Calculated properties

the molybdenum nitride MoN (P6₃/mmc, #194) was studied in DFT (PBE), where its density of states at the Fermi energy equals 0.358 states/eV per atom.

AlB2-type MgB₂ (P6/mmm, #191) was studied in r2SCAN meta-GGA, where its density of states at the Fermi energy equals 0.221 states/eV per atom, its ⟨v_F⟩ equals 8.739 10⁵ m/s, its G_H equals 127.3 GPa, its E_VRH equals 299.1 GPa, its C11 equals 449.9 GPa and its C12 equals 46.66 GPa. When it is measured, the shear modulus is 115.6 GPa (polycrystal, 295 K, resonant ultrasound spectroscopy) and the Young's modulus is 273.5 GPa (ceramic, resonant ultrasound spectroscopy).

Within DFT (PBEsol), a two-dimensional (2D) nanosheet of tin copper oxide SnCuO₂ is found to have a density of states at the Fermi energy of 0.223 states/eV per atom.

Within DFT (PBE), the indium arsenide InAs (P6₃/mmc, #194) (under 4 GPa pressure) is found to have a density of states at the Fermi energy of 0.370 states/eV per atom and a ⟨v_F⟩ of 7.980 10⁵ m/s.

Within DFT (PBE), the iron cobalt zinc silicide FeCoZnSi (F4̄3m, #216) (under 9 GPa pressure) is found to have a density of states at the Fermi energy of 1.239 states/eV per atom, a ⟨v_F⟩ of 2.175 10⁵ m/s, a spin polarization near E_F of -68.83 % and a largest atomic spin magnetic moment of 2.299 μ_B.

the Cr-Fe-Zn-Ga compound CrFeZnGa (P4mm, #99) was studied in PBE+rVV10L, where its density of states at the Fermi energy equals 0.501 states/eV per atom, its ⟨v_F⟩ equals 2.637 10⁵ m/s, its spin polarization near E_F equals -32.72 % and its largest atomic spin magnetic moment equals 2.798 μ_B.

Within DFT (PBE), the molybdenum rhenium telluride MoReTe₄ (P6̄m2, #187) (under 4 GPa pressure) (remark: doubtful) is found to have a density of states at the Fermi energy of 0.690 states/eV per atom.

L12 FeNi₃ (Pm3̄m, #221) (+0.5% uniaxial deformation along [001]) was studied in r2SCAN meta-GGA, where its density of states at the Fermi energy equals 0.624 states/eV per atom, its spin polarization near E_F equals -58.67 %, its largest atomic spin magnetic moment equals 3.187 μ_B, its strain energy equals 0.126 meV per atom and its applied uniaxial stress (σ > 0 for tension) equals 0.823 GPa. Measurements on unstrained FeNi3 (Pm-3m) find an ordered moment of 3 μB (for Fe, ordered alloy, approximate value, neutron scattering).

WC-type NbN was studied in DFT (PBE), where its density of states at the Fermi energy equals 0.110 states/eV per atom and its total energy with respect to the P63/mmc structure equals -22.68 meV per atom.

Within BLYP, the strontium scandium niobium oxide SrSc₂NbO₆ (R32, #155) (under 4.5 GPa pressure) is found to have a density of states at the Fermi energy of 0.625 states/eV per atom.

Within optB88-vdW, the zirconium nitride ZrN (P6̄m2, #187) (cell parameters taken from NbN) is found to have a density of states at the Fermi energy of 0.736 states/eV per atom and a ⟨v_F⟩ of 3.362 10⁵ m/s.

Within AM05, 2H-AgNiO₂ (P6₃/mmc, #194) is found to have a density of states at the Fermi energy of 0.691 states/eV per atom, a spin polarization near E_F of 51.51 % and a largest atomic spin magnetic moment of 0.405 μ_B. Experiment gives AgNiO2 (2H hexagonal, charge-ordered sqrt3 x sqrt3 cell, P6322) an ordered moment of 1.522 μB (for Ni, 4 K, neutron powder diffraction).